1. Ba2Pd4AuP3 (barium palladium gold phosphide) (#115): PBEsol calculated band gap 0.0 eV
2. C2H6IAs (#61), lattice parameters set to C2H6ISb values: HSE06+D3 calculated lowest direct bandgap 4.027 eV
3. SiF4 (C2/c): HSE06+D3 lattice constant a 8.995 Å, cell length b 4.428 Å, unit-cell parameter c 8.499 Å, crystallographic density Dx 2.291 g/cm^3, mean nearest-neighbour (NN) spacing 1.564 Å, conventional-cell β 117.0 deg [measured: SiF4 (phase not stated): density 2.133 g/cm³ (90 K)]
4. ordered Hf0.5Ti0.5Te2 (#10): GAM (remark: doubtful: it includes the strain energy of another functional's geometry) formation enthalpy -0.3 eV atom⁻¹
5. intermetallic NbRuCoPt (#47), (001)-plane biaxial strain: +3%: SCAN calculated band gap 0.0 eV
6. VRuFeIn (F-43m): PET-OMat-S (machine-learned potential) formation enthalpy 0.0 eV atom⁻¹
7. TlPbBr3 (thallium lead bromide) (#221): N12-SX (remark: doubtful: it includes the strain energy of another functional's geometry) relative energy E_rel (reference: Pnma structure) 88.89 meV/atom
8. Cr4Zn2CS (#164): PBEsol+DMFT (remark: not the ground state) maximum long-time d-shell magnetic moment in the paramagnetic phase 1.921 μ_B, max. d-shell μ_inst 2.756 μ_B, m*/m_band 3.077
9. PtIrGeSi (#6): SevenNet-0 (machine-learned potential) polycrystalline shear modulus in the Voigt-Reuss-Hill approximation 27.68 GPa, aggregate Young's modulus Y (VRH) 77.92 GPa, Poisson's ratio (Hill) 0.407, longitudinal sound speed in the polycrystalline material 3.720 km/s, isotropic aggregate VS 1.470 km/s, Debye temperature ΘD from the average sound velocity 197.6 K
10. intermetallic Ta2Mn3Al (#123): PBEsol formation enthalpy -0.2 eV atom⁻¹
11. K4CdCl6 (R-3c), -1.5% biaxial strain in the (0001) plane: r2SCAN volume 28 Å³ per atom [measured: unstrained K4CdCl6 (R-3c): volume 28.19 Å³/atom (diffraction)]
12. Pd3Ni2 (C2/c), spins ferromagnetic: HSE06 (remark: doubtful: it includes the strain energy of another functional's geometry) formation enthalpy -0.2 eV atom⁻¹